Compound	Space group	Theory	Average volume per atom [Å3/atom]	expt.
tetragonal ordered Hf<sub>0.5</sub>Ti<sub>1.5</sub>CN	P4mm, no. 99	GGA-PBEsol	10.2	-
monoclinic ordered Hf<sub>0.25</sub>Zr<sub>0.5</sub>Ti<sub>0.25</sub>Se<sub>2</sub>	C2/m, no. 12	rev-vdW-DF2	25.0	-
tetragonal La<sub>4</sub>YGa<sub>5</sub>	P4/mmm, no. 123	r²SCAN	25.9	-
orthorhombic Ru<sub>2</sub>B<sub>3</sub>C	Fmm2, no. 42	MACE-MPA-0 (machine-learned potential)	8.7	-
orthorhombic Ca<sub>2</sub>BiSbSe<sub>4</sub>F<sub>2</sub>	Imma, no. 74	rev-vdW-DF2	23.3	-
tetragonal Cs<sub>2</sub>KInBr<sub>4</sub>	I4/mmm, no. 139	r2SCAN-L	42.4	-
tetragonal CoPdNi<sub>4</sub>	P4mm, no. 99	GGA-PBEsol	11.2	-
scheelite-type scandium vanadate	-	GGA-PBEsol	10.3	ScVO4 (I41/amd): volume = 11.72 Å³/atom (diffraction)
monoclinic Zr<sub>3</sub>Ti<sub>2</sub>NbNi<sub>9</sub>	Cm, no. 8	r²SCAN	13.9	-
Cs2PdI2Cl4	I4/mmm, No. 139	GGA-PBEsol	31.5	volume = 33.15 Å³/atom (diffraction)
rhombohedral Ti<sub>3</sub>CuAg<sub>2</sub>S<sub>8</sub>	R-3m, no. 166	N12	18.6	-
tetragonal Ti<sub>4</sub>CoAg	P4/mmm, no. 123	EAM (force field)	16.6	-
cubic Sc<sub>2</sub>MgS<sub>4</sub>	Fd-3m, no. 227	r²SCAN	21.7	volume = 21.43 Å³/atom (diffraction)
tetragonal Ag<sub>5</sub>Cu<sub>3</sub>	I4mm, no. 107	GGA-PBEsol	14.7	-
trigonal AgMnSe<sub>2</sub>	P-3m1, no. 164	SevenNet-0 (machine-learned potential)	20.8	-
rhombohedral ordered Hf<sub>2</sub>Al<sub>0.25</sub>Ga<sub>0.75</sub>N	R-3m, no. 166	PET-OMat-S (machine-learned potential)	15.7	-